r2SCAN meta-GGA predicts that KMnRhS3 [#166] has a mean atomic volume of 20 Å^3/atom.
r2SCAN meta-GGA predicts that Na2(ClO4)F [#46] has a mean atomic volume of 14 Å^3/atom.
r2SCAN meta-GGA gives Na2Pd3Se4 [#71] a mean atomic volume of 21 Å^3/atom.
r2SCAN meta-GGA predicts that Mg2Co3Zn [#194] has a mean atomic volume of 14 Å^3/atom.
Experimentally, AgAlTe2 (I-42d) has a volume of 29.31 Å³/atom (diffraction). r2SCAN+rVV10 gives AgAlTe2 (silver aluminium telluride) [#122] a mean atomic volume of 30 Å^3/atom.
Measurements on AgCuS (Cmcm) find a volume of 18.00 Å³/atom (diffraction). DFT (PBE) gives AgCuS (silver copper sulfide) [#63] a mean atomic volume of 19 Å^3/atom.
r2SCAN meta-GGA predicts that UBeAl [#12] has a mean atomic volume of 16 Å^3/atom.
r2SCAN meta-GGA predicts that Gd2PdP2 [#194] has a mean atomic volume of 21 Å^3/atom.
r2SCAN+rVV10 gives PbThOSe2 [#129] a mean atomic volume of 23 Å^3/atom.
r2SCAN+rVV10 predicts that ordered Sn0.5Ge0.5Se [#26] has a mean atomic volume of 25 Å^3/atom.
HSEsol gives AgScTe2 [#166] a mean atomic volume of 26 Å^3/atom.
r2SCAN meta-GGA predicts that TaSbO4F2 [#74] has a mean atomic volume of 18 Å^3/atom.